## rock-salt BaS [Fm-3m]
r2SCAN results
remark: without LO-TO splitting
highest zone-center phonon frequency: 146 cm-1
measured: highest zone-centre phonon = 150 cm⁻¹ (infrared reflection TO mode)

## tetragonal PtCoRuTa [P4mm]
PET-OMat-S (machine-learned potential) results
remark: without LO-TO splitting
highest zone-center phonon frequency: 186 cm-1